DFT results

At the r2SCAN meta-GGA level, YRhSi (P4/nmm) shows a volume of 18.8 Å³ per atom.
At the r2SCAN meta-GGA level, HfTiPd<sub>2</sub>W<sub>2</sub> (Imm2) (+1.5% uniaxial strain along [010]) shows a volume of 17.1 Å³ per atom.
At the r2SCAN meta-GGA level, Cu3PTe4 (P-43m) shows a volume of 25.7 Å³ per atom.
At the rev-vdW-DF2 level, RuRh<sub>2</sub>Zn (P4/mmm) shows a volume of 13.6 Å³ per atom.
At the DFT (PBEsol) level, Pd<sub>2</sub>Cl<sub>5</sub>F<sub>3</sub> (Cm) (-1.2% biaxial strain in the (001) plane) shows a volume of 18.5 Å³ per atom.
According to MACE-MPA-0 (machine-learned potential), ZnNi<sub>2</sub>Ga (Fm-3m) has a volume of 12.2 Å³ per atom.
At the vdW-DF3-opt2 level, IrAg3 (Cmmm) shows a volume of 16.1 Å³ per atom.
At the r²SCAN+SOC level, CuGaW2O6 (R3) shows a volume of 10.4 Å³ per atom.
At the DFT-LDA level, Cd<sub>2</sub>Sn<sub>2</sub>PAs<sub>3</sub> (C2) shows a volume of 26.4 Å³ per atom.
According to DFT (PBEsol), ZnSiPSb (Cc) has a volume of 22.5 Å³ per atom.
At the DFT (PBEsol) level, ordered Ta<sub>1.5</sub>Nb<sub>0.5</sub>Ni (Fmm2) shows a volume of 15.2 Å³ per atom.
At the r²SCAN-L level, LaAu<sub>5</sub> (P4/mmm) shows a volume of 21.1 Å³ per atom.
According to optB88-vdW, Ag<sub>2</sub>ZnGa (I-4m2) has a volume of 17.3 Å³ per atom.
At the AM05 level, Ti<sub>3</sub>VC<sub>2</sub>N<sub>2</sub> (R-3m) shows a volume of 9.4 Å³ per atom.
At the PET-OMat-S (machine-learned potential) level, ZrW2Mo5 (I4/mmm) shows a volume of 16.5 Å³ per atom.
According to PET-MAD-S 1.6 (machine-learned potential), NaCuF2 (P63/mmc) has a volume of 11.5 Å³ per atom.
At the rVV10 level, TiWSe<sub>2</sub>Te<sub>2</sub> (P-6m2) shows a volume of 24.5 Å³ per atom.
According to DFT-LDA, TiV<sub>2</sub>Ga<sub>3</sub> (Cmmm) (+2.4% uniaxial strain along [010]) has a volume of 13.7 Å³ per atom.
According to r2SCAN meta-GGA, Li<sub>3</sub>AgGe<sub>2</sub>O<sub>6</sub> (P2<sub>1</sub>) has a volume of 11.9 Å³ per atom.
According to GAM, CsKSb<sub>2</sub>SSe<sub>3</sub> (P1) has a volume of 40.5 Å³ per atom.
According to r2SCAN meta-GGA, BaSb<sub>2</sub>Al<sub>2</sub>O<sub>7</sub> (R32) (+2.4% uniaxial strain along [11-20]) has a volume of 17.4 Å³ per atom.
At the r2SCAN meta-GGA level, YZr<sub>2</sub>Pt<sub>2</sub>Rh (I4mm) shows a volume of 19.4 Å³ per atom.
According to r2SCAN meta-GGA, Sn<sub>2</sub>Ge<sub>3</sub>C (Cm) has a volume of 22.1 Å³ per atom.
According to MACE-MPA-0+D3(BJ) (machine-learned potential), titanite-type CaSi<sub>2</sub>O<sub>5</sub> (C2/c) has a volume of 10.2 Å³ per atom. Measurements on CaSi2O5 (C2/c) find a volume of 10.00 Å³/atom (diffraction).